Simulation summary

Crystal, Symmetry, System, Method, Remark, Result, expt.
BaPtZn₃, Cmc2₁, "(010) surface plane, t_film = 6.0 Å", vdW-DF-C09, -, electronic density of states near the Fermi level (within about 0.2 eV) 0.627 states/eV per atom, -
Ca2MgAl3, R-3m, "Sn substituting for Al, 1 in 24", HSE06, -, electronic density of states near the Fermi level (within about 0.4 eV) 0.447 states/eV per atom, -
YNpSb₂, P4/mmm, -, HSE06, doubtful: the cell isn't fully relaxed, V/N 30.2 Å^3/atom, -
Zr₂Ti₂Se₅Te₃, P1, "neutral vacant titanium site, 36-atom supercell, referenced to the pure elements", LDA, doubtful: it includes the strain energy of another functional's geometry, defect formation energy 4.69 eV, -
Sr4PbS5, I4/m, "(110) surface, 20.0 Å film", OFR2, -, calculated minimum vertical band gap 2.499 eV, -
Sr2ScSbO6, -, "(010) film, about 11 Å thick, with Se for the outermost O", HISS+SOC, -, calculated electronic band gap 1.85 eV, -
MnHgC4N4Se4, I-4, -, PBEsol, -, a-axis length 11.33 Å; c-axis length 4.860 Å, a = 11.454 Å (X-ray diffraction)
FeAl, Pm-3m, "V substituting for Al, 1 in 16", PBEsol, -, electronic density of states near the Fermi level (within about 0.4 eV) 1.102 states/eV per atom; spin polarisation near the Fermi level -53.44 %; highest spin magnetic moment among all atomic sites 0.739 Bohr magnetons, -
Ta₂RuNiSn₂, I4̄2d, "(110) surface plane, t_film = 8.6 Å", LAK, -, work function 4.34 eV, -
RbSb, P212121, -, PET-OMAD-S (machine-learned potential), -, formation enthalpy -0.42 eV atom⁻¹, "formation enthalpy = -100 kJ/mol (298.15 K, National Bureau of Standards selected value)"
Ba₄V₂Se₅S₃, P1, -, vdW-DF2, -, magnetic moment per atom 0.14 μ_B/atom, -
BiAs₂SbSe₂Te₄, Pm, -, HSE06+D3, "doubtful: the cells may differ in a second way, such as a distortion that only some of them made, so their differences needn't come from the stated change", mixing energy relative to Bi₃SbSe₂Te₄ and As₃SbSe₂Te₄ in the R3m structure 19.20 meV/atom, -
Fe₂RuCo₅Ni₂, Cm, -, r²SCAN, doubtful: it includes the strain energy of another functional's geometry, formation enthalpy 0.08 eV atom⁻¹, -
Ba2CdP2, Cmc21, "(110) surface, 12.9 Å film", GAM, doubtful: it includes the strain energy of another functional's geometry, E_surf 0.62 J m-2, -
Mo2SeTe3, Pm, -, rVV10, -, bulk modulus B 40 GPa, -
GeBiTe₃, P1̄, "neutral vacant tellurium site (6-fold site), 30-atom supercell", rVV10, -, electronic density of states near the Fermi level (within about 0.4 eV) 0.501 states/eV per atom, -
TiNi2Al, P63/mmc, "Zn substituting for Al, 1 in 8", PBEsol, -, energy of substitution 1.00 eV, -
Mg4IrRh3, R-3m, "Cd substituting for Mg (next to 3 Ir and 5 Rh), 1 in 16", r²SCAN, -, a-axis length 4.383 Å; c-axis length 21.46 Å; average nearest-neighbor distance at the 8-coordinate dopant site 2.714 Å; per-atom volume change ΔV/V_0 0.812 %, -
RbNdO₂, R3̄m, -, MS-B86bl, -, highest spin magnetic moment among all atomic sites 2.688 Bohr magnetons, -
potassium metaniobate, R3̄, "(101̄1) surface plane, t_film = 9.1 Å", r²SCAN, -, ⟨d_NN⟩ 2.035 Å; film thickness measured between the outermost atomic centers 8.872 Å; minimum nearest-neighbour distance 1.771 Å, -
K₂Li₂SSe, P4mm, "nitrogen on the sulfur site, sublattice concentration 1/4", PBEsol, -, energy of substitution 5.10 eV, -
Pt₃Cu₅, Cmmm, "cadmium on the copper site (site 1 of 3), sublattice concentration 1/20", PET-MAD-S 1.6 (machine-learned potential), -, energy of substitution -0.05 eV, -
yttrium selenide fluoride, P6₃/mmc, "(101̄0) surface plane, t_film = 7.0 Å", r²SCAN, -, electron affinity 3.98 eV, -
LaYInGa, F-43m, "(110) surface, 10.5 Å film", HSE06, -, work function 3.21 eV, -